First-principles data

At the PBEsol level, the (010) surface of Pd3Cu2In [Cmmm] (film thickness 12.3 Å) shows a DOS within ~0.2 eV of E_F of 0.283 states/eV per atom.
According to MS1, a thin (010)-oriented layer of MgCdS2 (with a thickness of about 13 Å) has an IP of 5.4 eV.
According to HSE06, Sr2AlPbBi4 [Pmma] (remark: doubtful: it includes the strain energy of another functional's geometry) has a ΔH_f of -0.4 eV per atom.
According to HISS, the (100) surface of Zr3GaO [Cmcm] (film thickness 6.9 Å) (remark: doubtful: it includes the strain energy of another functional's geometry) has a surface energy σ of 2.1 J/m^2.
According to HSE03, Nb2CN [Cmc21] has a DOS within ~0.4 eV of E_F of 0.444 states/eV per atom.
According to HSE06, Nb2V3Al [R-3m] (remark: doubtful: it includes the strain energy of another functional's geometry) has a ΔH_f of -0.2 eV per atom.
At the HSE12s level, the (11-20) surface of TiAgIn [P63/mmc] (film thickness 4.6 Å) shows a calculated VBM–CBM gap of 0.0 eV.
At the r²SCAN+SOC level, Bi substituting for Zr (6-fold site) in Zr3AlC2 MAX phase [P63/mmc] (1 in 18) shows a DOS within ~0.4 eV of E_F of 0.296 states/eV per atom.
According to SCAN+rVV10, a Fe(Ru) center in RuAl6 [Cmcm] (on 1 of 4 sublattice sites) (remark: doubtful: it includes the strain energy of another functional's geometry) has a ΔE_sub of 1.5 eV.
According to HSE06, the (11-20) surface of CuIrS2 [R-3m] (film thickness 3.6 Å) (remark: doubtful: it includes the strain energy of another functional's geometry) has a surface energy σ of 1.0 J/m^2.
According to rVV10, a sheet of W4MoS6Te4 [Cm] (1 layer) has a conduction-band effective mass of 0.79 m_e.
At the LDA level, Y3PtIn5 [P-62m] shows a DOS within ~0.2 eV of E_F of 0.302 states/eV per atom.
According to mBEEF, the (100) surface of CoPd3 [I4/mmm] (7.6 Å film) has a WF of 4.9 eV.
According to mBEEF, a Fe(Nb) center in Nb4O5 [P42/nmc] (on 1 of 16 sublattice sites) (remark: doubtful: it includes the strain energy of another functional's geometry) has a ΔE_sub of 2.2 eV.
At the PET-OMat-S (machine-learned potential) level, HfNb2Ge [Cmcm] shows an incompressibility of 154 GPa.
At the rev-vdW-DF2 level, the (110) surface of Zr2MoRh [Fm-3m] (6.9 Å film) shows a DOS within ~0.2 eV of E_F of 1.207 states/eV per atom.
At the HSEsol level, a Mg(Ti) center (site 2 of 2) in Ni3Ti-type TiPd3 (on 1 of 12 sublattice sites) shows a DOS within ~0.4 eV of E_F of 0.129 states/eV per atom.
According to BEEF-vdW, the (110) surface of HfV2P [Cmcm] (12.6 Å film) has a WF of 4.0 eV.
At the PBEsol+DMFT level, the (110) surface of TaVRuAl [F-43m] (film thickness 4.4 Å) shows a maximum dynamically screened moment of a d shell in the paramagnetic state of 2.271 Bohr magnetons and an instantaneous d-shell moment (maximum over sites) of 2.781 Bohr magnetons.
According to MS-PBEl, the (110) surface of Ni3AsS [Pmc21] (film thickness 9.5 Å) has a WF of 4.7 eV.
According to HSE06, N substituting for O (site 4 of 4) in BaRuO4 [P21/c] (1 in 16) has a ΔE_sub of 3.1 eV.
According to r²SCAN+rVV10, the (110) surface of Pd4P [I41/a] (film thickness 3.6 Å) has a surface energy σ of 1.6 J/m^2.
At the HSE12s level, the (110) surface of Co4CuAl5 [P4/mmm] (film thickness 8.0 Å) (remark: doubtful: it includes the strain energy of another functional's geometry) shows a surface energy σ of 2.2 J/m^2.
According to r²SCAN+rVV10, C3NH5Br [P-1] has a volume of 10 Å³ per atom. When it is measured, the volume is 10.66 Å³/atom (100 K, diffraction).
At the r²SCAN+SOC level, BaPtZn3 [Cmc21] shows a DOS within ~0.2 eV of E_F of 0.496 states/eV per atom.
At the r2SCAN level, a thin (11-20)-oriented layer of MnCuGa (approximately 8 Å thick, with Ni on the outermost Cu sites) shows a calculated VBM–CBM gap of 0.0 eV.
At the HSE06 level, Hf2SnGeO8 [C2/m] shows a calculated width of the largest electronic gap close to E_F of 3.763 eV and a calculated ε(lowest unoccupied) − ε(highest occupied) of 3.763 eV.
According to HSE06, the (001) surface of YbAuIn2 [Cmcm] (film thickness 7.5 Å) (remark: doubtful) has a DOS within ~0.2 eV of E_F of 0.448 states/eV per atom.
According to SevenNet-0 (machine-learned potential), the (100) surface of Mn2Fe [C2/m] (film thickness 13.0 Å) has a surface energy σ of 2.1 J/m^2.
At the HSE06 level, the (100) surface of BaCaCdPAs [Cmc21] (film thickness 8.7 Å) shows an E_vac − E_CBM of 2.7 eV.
At the HSE06 level, a neutral O vacancy (site 2 of 5) in BaUSi2O8 [Cmcm] (24-atom cell) shows a calculated width of the largest electronic gap close to E_F of 2.261 eV, a calculated ε(lowest unoccupied) − ε(highest occupied) of 0.482 eV and a net spin magnetization integrated over the cell of 2 Bohr magnetons.
At the HSE06 level, a neutral As interstitial in FeZrAs2 [P4/nmm] (32-atom cell) shows a DOS within ~0.4 eV of E_F of 0.294 states/eV per atom.